DFT results

PBEsol gives a (010) slab of orthorhombic MgPb₂S₃ (Immm) (11.5 Å slab) a surface energy of 0.19 J/m2.
HSE06 gives a Hg-on-Au substitution (site 1 of 4) in tetragonal Mg₂Au₉Zn (P4/mmm) (1 out of 18) a substitution energy of 0.42 eV.
HSE06 gives a (11-20) slab of hexagonal V₂IrC (P6₃/mmc) (4.2 Å slab) (remark: doubtful: it includes the strain energy of another functional's geometry) a surface energy of 3.27 J/m2.
MACE-MPA-0 (machine-learned potential) predicts that orthorhombic Zr₃GeSi (Cmmm) has a bulk modulus of 124 GPa.
HSE06 predicts that a Ni-on-Co substitution in trigonal ScCo₂ZnGe₂ (P-3m1) (1 out of 12) has a density of states within about 0.4 eV of the Fermi level of 0.422 states/eV per atom.
r2SCAN predicts that a neutral In vacancy (site 1 of 2) in triclinic ZnIn₂VO₆ (P1) (30-site supercell) has a net spin moment of the cell of 0.000 μB and a largest spin moment on one atom of 0.000 μB.
HSE06 gives monoclinic K₂RuBr₆ (C2/m) (remark: doubtful) a theoretical widest gap near the Fermi level of 1.441 eV.
mTASK predicts that orthorhombic WSSe (Pnnm) has a theoretical smallest direct gap of 1.856 eV. In experiments on WSSe (alloy, P63/mmc), the optical gap is 1.77 eV (1 layer, micro-photoluminescence peak).
r2SCAN gives a (001) slab of tetragonal PdTeI (P4₂/mmc) (5.6 Å slab) a work function of 5.01 eV.
r2SCAN gives orthorhombic V₂CuNi₅ (Cmmm) (remark: doubtful: the cell and its end members may not have kept one structure) an energy of mixing from VNi3 and VCu3 in the I4/mmm structure of -6.809 meV/atom.
PBEsol predicts that monoclinic InGaAl₈As₈Sb₂ (C2) has a mean electron effective mass of 0.11 m_e.
r2SCAN gives a Hf-on-La substitution (site 2 of 2) in rhombohedral CaLa₂ZrO₆ (R3) (1 out of 6) a net spin moment of the cell of 1 μB and a largest spin moment on one atom of 0.347 μB.
PBEsol predicts that a Si-on-Ge substitution in rhombohedral Sc₈Ge₃BiTe₄ (R-3m) (1 out of 6) has a substitution energy of 0.35 eV.
r2SCAN+rVV10 predicts that a (010) slab of orthorhombic Pt₅NiGeSi₂ (Amm2) (11.5 Å slab) has a work function of 5.23 eV.
HSE06 predicts that Sc substituting for Ag in PtAg3 (Pm-3m) (1 in 24) has a density of states within about 0.4 eV of the Fermi level of 0.213 states/eV per atom.
r2SCAN gives the (010) surface of InAlTe3 (Cc) (19.3 Å film) an ionization energy of 5.25 eV.